## Al$_2$LiCsTe$_2$Se$_2$ (space group C2/m)
r2SCAN+rVV10 results
shear modulus μ: 7 GPa
Young's modulus: 19 GPa

## Bi$_6$Nb$_5$Se$_{16}$ (bismuth niobium selenide) (space group Cm)
r2SCAN+rVV10, with faces that a learned potential relaxed and DFT didn't results
5 nm particle formation energy from slabs optimized with a machine learning potential rather than DFT: -0.566 eV atom⁻¹

## Y-Ni-Sn compound YNi$_4$Sn (space group F$\bar{4}$3m)
r2SCAN results
average volume per atom: 14.3 A^3/atom

## Y$_7$GdSi$_8$O$_{28}$ (space group P1)
r2SCAN results
mass per unit volume: 4.25 g/cm³
energy above the convex hull of competing phases: 6 meV per atom
cohesive energy of the solid: 6.90 eV atom⁻¹

## BaZr$_4$N$_6$ (barium zirconium nitride) (space group C2/c), (100) surface plane
r2SCAN results
remark: may be polar
surface energy: 1.83 J/m2

## SrMnO4 (space group P21/c)
r2SCAN+U results
shear modulus μ: 28 GPa
Young's modulus: 73 GPa

## Pa-Co compound PaCo$_2$ (space group P$\bar{3}$m1)
r2SCAN+rVV10 results
ΔH$_f$: 0.04 eV atom⁻¹

## Mg3Pd2 (space group P4/mbm)
r2SCAN results
net magnetization: 0.00 μB/atom

## CaIrGe (calcium iridium germanide) (space group P4/nmm), elements: metals
r2SCAN results
ΔE for the lowest-energy site swap of two unlike atoms: 3.05 eV

## Sc6Ni14PtSi7 (space group R3m), interstitial He
r2SCAN results
binding energy of an extra helium atom to the host lattice: -1.08 eV
volume change on inserting one He atom: 3.0 Å^3
change in total magnetic moment of the cell on adding one He atom: -1.39 μ_B

## Hg$_2$AgBSe$_4$ (space group P1), nonmagnetic calculation
r2SCAN+rVV10 results
average volume per atom: 23.5 A^3/atom

## Pt10As3Te17 (space group P-1)
r2SCAN results
average volume per atom: 24.9 A^3/atom

## CsCa$_3$O (cesium calcium oxide) (space group P4mm), (001) surface plane
r2SCAN results
surface energy: 0.06 J/m2

## Gd2O2(CO3) (space group Pnma)
an estimate of Ce³⁺'s light (PBEsol ΔSCF and a learned potential's force constants) results
estimated Ce³⁺ Stokes shift: 0.21 eV
est. emission FWHM per band (Ce³⁺ doublet, 300 K): 199 meV

## TiCoAs (titanium cobalt arsenide) (space group P$\bar{6}$2m)
r2SCAN results
bulk modulus: 180 GPa

## BaPdGe (space group P213)
r2SCAN results
ΔH$_f$: -0.82 eV atom⁻¹

## Ti4Ag2Au3C3 (space group P63/mmc), (0001) surface
PBEsol results
surface energy: 1.01 J/m2

## InReO$_5$ (indium rhenium oxide) (space group I$\bar{4}$)
r2SCAN results
ΔH$_f$: -1.67 eV atom⁻¹

## SrTa2O6 (space group Fm-3m), ion: Cu, by: interstitial, directions: 1
HSE06 (on a learned potential's structures, which DFT didn't relax again where its forces were small, with any size correction from that potential's own relaxations, and in HSE06's lattice) results
lowest barrier to long-range interstitial Cu migration with the HSE06 hybrid functional: 4.16 eV

## Mg-Cu compound Mg$_2$Cu (space group Fddd), (100) surface plane
r2SCAN results
work function Φ: 3.83 eV

## ScBa$_{31}$O$_{31}$N (space group P4mm)
r2SCAN0 results
mass per unit volume: 6.01 g/cm³
energy above the convex hull of competing phases: 37 meV per atom

## NiTi$_7$O$_{16}$ (nickel titanium oxide) (space group P2$_1$/m)
r2SCAN+U results
bulk modulus: 192 GPa

## VCuKRbSe$_4$ (space group P2/c)
r2SCAN+rVV10 results
Wulff shape elongation: 1.81
flatness of the Wulff construction: 1.67
fractional area of the dominant set of symmetry-equivalent faces on the Wulff polyhedron: 58 %
weighted surface energy of the Wulff shape: 0.35 J/m2
nanoparticle formation energy (size 5 nm): -0.926 eV atom⁻¹
Wulff crystal sphericity: 0.81

## In3RhO6 (space group Ia-3)
HSE06 results
theoretical minimum direct band gap: 2.49 eV

## Ti2MoReRh2C3 (space group R3m)
r2SCAN results
net magnetization: 0.00 μB/atom

## ordered WGe$_{1.5}$Si$_{0.5}$ (space group P$\bar{4}$m2)
r2SCAN results
shear modulus μ: 138 GPa
Young's modulus: 334 GPa

## Hg$_{11}$GdPSe$_4$S$_7$ (space group Pc), (111) surface plane
r2SCAN+rVV10 results
remark: perhaps lowered by a distortion
surface energy: 0.39 J/m2

## silica sodalite (SiO2) (space group Im-3m)
DD-r2SCANH results
theoretical band gap E$_g$: 10.88 eV
measured: SiO2 (amorphous, fused silica): band gap 9.0 eV (298 K)

## CoPt3Al4 (space group Im-3m), (321) surface
r2SCAN results
surface energy: 1.53 J/m2

## Mg3Ni4MnO8 (space group I4/mmm)
r2SCAN+U results
remark: the magnetic order is undecided
largest atomic magnetic moment: 4.22 μ_B
μ_0M_s: 0.39 T
energy change from FM to the most stable non-FM ordering: -91 meV per magnetic atom

## PbSO$_3$F$_4$ (space group P2$_1$3)
r2SCAN results
shear modulus μ: 4 GPa
Young's modulus: 10 GPa

## Ba$_4$Al$_6$O$_{14}$ (space group Cmc2$_1$)
r2SCAN results
ΔH$_f$: -3.15 eV atom⁻¹